## Sc2Si3 (space group Imm2, orthorhombic)
r2SCAN-L results
volume: 18.1 Å³/atom

## AlSe (space group R3m)
r2SCAN+rVV10 results
volume: 25.0 Å³/atom

## CaBiTe3 (space group C2/m)
DFT-r2SCAN results
volume: 41.3 Å³/atom

## AsBiOS2 (space group Ima2, orthorhombic)
DFT-PBEsol results
volume: 19.0 Å³/atom

## Al5Ge3 (space group Cmmm, orthorhombic)
DFT-PBEsol results
volume: 16.9 Å³/atom

## F6PTl (space group R-3, rhombohedral)
PET-MAD-S 1.6 (machine-learned potential) results
volume: 14.4 Å³/atom
observed: F6PTl (Pa-3): volume 15.64 Å³/atom (diffraction)

## C2La2Pb3SiW4 (space group I4mm, tetragonal)
HISS results
volume: 19.1 Å³/atom

## Si (space group Ia-3), at 1.5 GPa
WC results
volume: 18.1 Å³/atom
observed: Si (Ia-3) at ambient pressure: volume 18.26 Å³/atom (diffraction)

## K2NaRbAg2Bi2 (space group Pm)
r2SCAN+D3(BJ)-ATM results
volume: 33.8 Å³/atom

## PtGe (space group P213)
DFT-PBEsol results
volume: 16.1 Å³/atom
observed: PtGe (Pnma): volume 16.14 Å³/atom (diffraction)

## BGa3N2P2 (space group P-4m2, tetragonal)
DFT-r2SCAN results
volume: 13.4 Å³/atom

## AgKO (space group P4/nmm, tetragonal)
DFT-PBEsol results
volume: 16.8 Å³/atom
observed: AgKO (I-4m2): volume 22.20 Å³/atom (diffraction)

## CaGeIn4S8 (space group R3m, rhombohedral)
SevenNet-0 (machine-learned potential) results
volume: 25.0 Å³/atom

## CuLaMgP2 (space group P3m1, trigonal), under biaxial strain of -1.6% in the (11-20) plane
DFT-PBEsol results
volume: 19.6 Å³/atom

## 4H-CSi, under biaxial strain of -3.6% in the (0001) plane
PET-OMat-S (machine-learned potential) results
volume: 9.8 Å³/atom
observed: unstrained CSi (51-layer polytype, R3m): volume 10.34 Å³/atom (diffraction)

## AlN (space group F-43m)
DFT-r2SCAN results
volume: 10.4 Å³/atom
observed: AlN (P63mc): volume 10.43 Å³/atom (diffraction)